compound & space group & case & functional & average volume per atom [Å³/atom] & measured \\
\hline
Bi2Te2O7 & C2/m & - & optB86b-vdW & 16.1 & - \\
CBrN & Pmmn & at a pressure of 2 GPa & r2SCAN+D3(BJ) & 18.8 & - \\
IrB & P4/nmm & - & HSEsol & 10.4 & - \\
B7NP6 & I-4m2 & under uniaxial strain of -3.6% in the [001] direction & r²SCAN & 10.6 & - \\
LaCu3 & R-3m & - & GAM & 20.1 & - \\
SrTeSO6 & R3 & - & MACE-MPA-0+D3(BJ) (machine-learned potential) & 20.8 & - \\
Ga2AlZn3Y6 & Immm & under uniaxial strain of +3.6% in the [001] direction & PBEsol & 22.5 & - \\
Ta2SiP3 & P-4m2 & - & MACE-MPA-0 (machine-learned potential) & 14.7 & - \\
ZnRu3V2 & P4/mmm & under uniaxial strain of -2.4% in the [001] direction & PET-OMAD-S (machine-learned potential) & 13.0 & - \\
Cu2GeS3 & Imm2 & - & PET-OMat-S (machine-learned potential) & 18.8 & - \\
iridium monosilicide & P4/nmm & - & r²SCAN & 13.9 & IrSi (Pnma): volume = 13.99 Å³/atom (diffraction) \\
SrPtAs & P63/mmc & - & PBEsol & 23.1 & - \\
NbAlCa2O6 & I4/m & - & optPBE-vdW & 11.4 & - \\
Rb2Li2SiO4 & C2/m & - & PBEsol & 11.6 & - \\
Hg2SiS4 & I-4 & - & PBEsol & 22.5 & - \\
ecandrewsite (zinc metatitanate) & - & - & LDA & 10.0 & - \\
GaAgGeSe4 & I-4 & - & PBEsol & 24.4 & - \\
Au4SnSiBi4 & Pm & under biaxial strain of -0.75% in the (001) plane & PET-MAD-S 1.6 (machine-learned potential) & 25.6 & - \\
KHg2AlS4 & I222 & at 1.5 GPa & SevenNet-l3i5 (machine-learned potential) & 25.6 & - \\
Mg3Al & Pm-3m & - & MS0 & 20.8 & - \\
SrCuGe2 & R-3m & - & PBEsol & 20.6 & - \\
boron nitride & F-43m & - & PBEsol0 & 5.8 & volume = 5.91 Å³/atom (diffraction) \\
Cu2B2STeSe2 & C2 & - & LDA & 16.6 & - \\
Co3Si & Pm-3m & - & PBEsol & 10.1 & - \\
Ga3AlPSb3 & Cm & - & sX-LDA & 25.7 & - \\
Ti2NbAl9 & Fmmm & - & r²SCAN & 15.7 & - \\
Au4AgIn & C2/m & - & HISS+SOC & 17.9 & - \\
Cu7Pd & Fm-3m & - & MS-PBEl & 11.9 & - \\
SnHgCuLiS4 & I-4 & - & MACE-MPA-0 (machine-learned potential) & 22.7 & - \\
A15 V3Pd & Pm-3n & - & LDA & 13.1 & volume = 13.96 Å³/atom (diffraction) \\
ZnMg5 & R32 & - & r²SCAN & 20.8 & - \\
AlGaZnNi & F-43m & - & PBEsol & 13.3 & - \\